{"compound": "LiVF4", "space_group": "I4_1/a", "method": "PBE", "largest spin moment on one atom [μB]": 2.093}
{"compound": "Si2CO6", "space_group": "C2", "system": "point defect Al_C, on 1 of 4 sublattice sites", "method": "LDA", "largest spin moment on one atom [μB]": 0.086}
{"compound": "VNbMo2O10", "space_group": "P4mm", "method": "PBE", "largest spin moment on one atom [μB]": 0.378}
{"compound": "FeCoP2S6", "space_group": "C2", "system": "nanosheet, 1 layer thick", "method": "LDA", "largest spin moment on one atom [μB]": 3.107}
{"compound": "H4MgMnO4", "system": "nanosheet", "method": "LDA", "remark": "not the ground state", "largest spin moment on one atom [μB]": 4.808}
{"compound": "NiHfO3", "space_group": "R-3", "method": "r²SCAN", "largest spin moment on one atom [μB]": 1.671}
{"compound": "NaLiMnTa3O8", "space_group": "R3m", "method": "PBE", "largest spin moment on one atom [μB]": 3.613}
{"compound": "MnBiSbTe4", "space_group": "R3m", "system": "nanosheet, 1 layer thick", "method": "LDA", "largest spin moment on one atom [μB]": 4.562}
{"compound": "GeCrTe3", "space_group": "R-3", "lab value": "ordered moment = 3 μB (layered van der Waals crystal, ferromagnetic, single crystal, for Cr, 10 K, magnetization)", "method": "PBEsol", "largest spin moment on one atom [μB]": 3.066}
{"compound": "GaSe", "system": "neutral point defect Va_Ga in a sheet, 36-atom supercell", "method": "PBEsol", "largest spin moment on one atom [μB]": 0.017}
{"compound": "O3-type NaCrS2", "lab value": "ordered moment = 2.48 μB (for Cr, powder neutron diffraction)", "method": "LDA", "largest spin moment on one atom [μB]": 3.219}
{"compound": "In6Al12CN17", "space_group": "Cm", "method": "r²SCAN", "largest spin moment on one atom [μB]": 0.341}